{"compound": "hexagonal BFe6Ge2", "space_group": "P-62m", "method": "MGGAC", "net magnetic moment μ [Bohr magnetons per atom]": 1.53}
{"compound": "tetragonal ClFeMoO4", "space_group": "P4/nmm", "system": "isolated sheet, 2 layers thick", "method": "TASK", "remark": "not the ground state", "net magnetic moment μ [Bohr magnetons per atom]": 0.71}
{"compound": "rhombohedral Co4Ni2Pt", "space_group": "R3m", "system": "(11-20) facet, film thickness 6.4 Å", "method": "DFT-PBEsol", "remark": "doubtful: the cell isn't fully relaxed", "net magnetic moment μ [Bohr magnetons per atom]": 1.28}
{"compound": "rhombohedral CuNi2Ru", "space_group": "R3m", "system": "(11-20) facet, film thickness 7.7 Å", "method": "DFT-HSE06", "remark": "doubtful", "net magnetic moment μ [Bohr magnetons per atom]": 0.81}
{"compound": "Ca2RuCuO6", "space_group": "R3", "method": "DFT-PBEsol", "net magnetic moment μ [Bohr magnetons per atom]": 0.10}
{"compound": "monoclinic O8SrV3", "space_group": "C2/m", "system": "(100) facet, film thickness 12.9 Å", "method": "r²SCAN+rVV10", "net magnetic moment μ [Bohr magnetons per atom]": 0.08}
{"compound": "EuCdSn", "space_group": "P63mc", "system": "(10-10) surface, 8.5 Å film", "method": "DFT-r2SCAN", "net magnetic moment μ [Bohr magnetons per atom]": 2.42}
{"compound": "hexagonal Cu4Ge2Mn3", "space_group": "P-62m", "system": "(10-10) facet, film thickness 17.9 Å", "method": "DFT-r2SCAN", "net magnetic moment μ [Bohr magnetons per atom]": 1.25}
{"compound": "orthorhombic Br4FeTl", "space_group": "Pnna", "system": "(001) facet, film thickness 5.1 Å", "method": "DFT-PBEsol", "remark": "not the ground state", "net magnetic moment μ [Bohr magnetons per atom]": 0.83}
{"compound": "monoclinic CoIr5", "space_group": "Pm", "method": "DFT-r2SCAN", "net magnetic moment μ [Bohr magnetons per atom]": 0.46}
{"compound": "MnFe3Ni", "space_group": "I4mm", "system": "(110) surface, 3.9 Å film", "method": "DFT-r2SCAN", "net magnetic moment μ [Bohr magnetons per atom]": 2.77}
{"compound": "hexagonal AlPtU", "space_group": "P-62m", "method": "DFT (LDA)", "net magnetic moment μ [Bohr magnetons per atom]": 0.64, "observed": "saturation moment per atom = 0.46 μB (magnetisation along the easy c axis)"}